Task: estimate the GGA-PBEsol result for Au1 N3 Si2 [Cmc2_1, no. 36] (ε_biax = +2.4% in the (100) plane, all other strains zero).
Answer: CBM effective mass 0.98 m_e

Q: What does WC give for In1 N3 Sc1 Y1 [Cmcm, no. 63] (remark: doubtful: it includes the strain energy of another functional's geometry)?
A: The energy per atom referenced to the I4mm atomic arrangement is 8.311 meV/atom.

Task: estimate the HSE06@PBE result for GaS [P63mc] (on the lattice of GaSe).
Answer: computed direct gap Eg,dir 1.596 eV
In the lab, unstrained GaS (P63/mmc) shows a smallest direct gap of 2.92 eV (modulated reflectance at room temperature).

Task: estimate the GGA-PBE result for Li4AgCl5 [R-3m].
Answer: hole conductivity effective mass (directional harmonic mean) 2.869 m_e

Task: estimate the Stillinger-Weber (force field) result for Cd1 Hg1 Se2 [P3m1, no. 156] (under uniaxial strain of +2.4% in the [1-100] direction).
Answer: frequency of the lowest Γ-point optical mode (negative values denote imaginary frequencies) 58.12 1/cm

Task: estimate the optB88-vdW result for PtZnGe2 [P-3m1] (on the lattice of PtZnSn2).
Answer: computed band-gap energy 0.00 eV

Task: estimate the GGA-PBE result for Ba2Sb2O5 [P21/c] (-1% biaxial strain in the (001) plane).
Answer: strain energy per atom 1.732 meV/atom and average in-plane stress (tensile positive) -1.368 GPa

Task: estimate the PBE+D3(BJ) result for 2H-WSSe (shear strain of +4.5% between the [1-100] and [11-20] directions).
Answer: computed direct gap Eg,dir 1.748 eV
When WSSe (alloy, P63/mmc) is measured, the optical gap is 1.77 eV (1 layer, micro-photoluminescence peak).

Q: What does PBE+D3 give for Al1 Bi2 Ga1 [P3m1, no. 156]?
A: The average volume per atom is 32.9 Å^3/atom.

Task: estimate the EAM (force field) result for hcp Ru [P63/mmc] (-3.6% biaxial strain in the (11-20) plane).
Answer: frequency of the lowest Γ-point optical mode (negative values denote imaginary frequencies) 91.80 1/cm

Q: What does r²SCAN give for C4 Mg1 Os2 Ta1 [P4mm, no. 99] (remark: doubtful: it includes the strain energy of another functional's geometry)?
A: The formation energy per atom is 0.47 eV atom⁻¹.

Task: estimate the PBE+D3(BJ) result for Ga2 Se1 Te1 [R3m, no. 160] (ε_biax = -2.25% in the (0001) plane).
Answer: average volume per atom 26.4 Å^3/atom

Q: What does HSE06@PBE give for Mo1 Se2 Te2 W1 [P3m1, no. 156]?
A: The computed band-gap energy is 0.63 eV.

Task: estimate the GGA-PBEsol result for C1 Na6 S1 [R-3m, no. 166].
Answer: N(E) within ~0.2 eV of EF 0.161 states/eV per atom

Task: estimate the GGA-PBEsol result for Cu1 Fe1 O7 Ta2 [C2, no. 5] (keeping the CuFeV2O7 lattice).
Answer: net magnetic moment μ 0.39 Bohr magnetons per atom

Q: What does GGA-PBEsol give for AgV2Sb3 [P-4m2] (on the lattice of AgHf2Sb3) (remark: doubtful)?
A: The N(E) within ~0.2 eV of EF is 0.599 states/eV per atom and the spin polarisation of the electronic states near the Fermi level is 12.05 %.

Q: What does PBE0@PBE give for S3 Sb4 Se3 [Pmn2_1, no. 31] (ε_biax = -1.6% in the (010) plane)?
A: The computed direct gap Eg,dir is 1.944 eV.
In the lab, S3 Sb4 Se3 (alloy, Pnma) shows a band gap of 1.33 eV (nanostructure, optical absorption).

Q: What does GGA-PBE give for S1 Zn1 [P3m1, no. 156] (ε_biax = -1.2% in the (0001) plane)?
A: The average volume per atom is 19.8 Å^3/atom.
When unstrained S1 Zn1 (16-layer polytype, P63mc) is measured, the volume is 19.78 Å³/atom (diffraction).

Q: What does GGA-PBEsol give for C1 Hf1 Si1 Sn1 [P3m1, no. 156]?
A: The ρ is 7.622 g/cm³, the average nearest-neighbor distance ⟨dNN⟩ is 2.127 Å, the lattice parameter a is 3.303 Å, the length of lattice vector c is 7.777 Å and the ⟨d⟩ from the Hf site to its 4 NNs is 2.833 Å.

Task: estimate the GFN1-xTB (tight binding) result for As3 In4 P1 [P-43m, no. 215] (under uniaxial strain of +0.75% in the [001] direction).
Answer: strain energy per atom 0.137 meV/atom and uniaxial stress σ (positive in tension) 0.220 GPa

Task: estimate the GGA-PBE result for HfZrSi3 [Cc] (-1.2% biaxial strain in the (001) plane).
Answer: N(E) within ~0.2 eV of EF 0.480 states/eV per atom, strain energy per atom 2.070 meV/atom and average in-plane stress (tensile positive) -1.706 GPa

Q: What does GGA-PBEsol give for Cd2HfGeO6 [R3]?
A: The ρ is 8.293 g/cm³, the average nearest-neighbor distance ⟨dNN⟩ is 1.983 Å and the lattice parameter a is 5.395 Å.

Q: What does GGA-PBE give for Ag1 F2 Li1 [R-3m, no. 166] (remark: doubtful; without LO-TO splitting)?
A: The highest phonon wavenumber at q = 0 (without LO–TO splitting) is 458 1/cm.

Task: estimate the GGA-PBE result for Al4 Mo2 Ni1 Rh1 [R-3m, no. 166].
Answer: lattice parameter a 4.326 Å, length of lattice vector c 20.91 Å, ρ 6.781 g/cm³, average nearest-neighbor distance ⟨dNN⟩ 2.588 Å, shortest Rh–X distance (X in the first shell) 2.551 Å and maximum distance from Rh to its first-shell neighbors 2.635 Å